ordered Cd0.5Hg0.5S0.5Te0.5 (#160)
functional: PET-OMat-S (machine-learned potential)
volume: 31.6 Å³/atom

Mg10TlIn (C2)
functional: PBE
volume: 23.1 Å³/atom

silver(II) oxide (AgO) (#131), -1.6% (001) biaxial strain
functional: PET-OMAD-S (machine-learned potential)
volume: 14.0 Å³/atom
lab value: unstrained AgO (C2/c): volume = 13.33 Å³/atom (diffraction)

Hf2ZrCN2 (#164)
functional: PET-OMat-S (machine-learned potential)
volume: 12.1 Å³/atom

Ti3Mo3Co7 (#160)
functional: PBEsol
volume: 12.2 Å³/atom

GeSi6C7 (#160)
functional: GFN1-xTB (tight binding)
volume: 12.4 Å³/atom

AuAlTe2 (#156)
functional: PBEsol
volume: 30.2 Å³/atom

SnGeSiS6 (#9), -2% (001) biaxial strain
functional: PET-OMat-S (machine-learned potential)
volume: 25.2 Å³/atom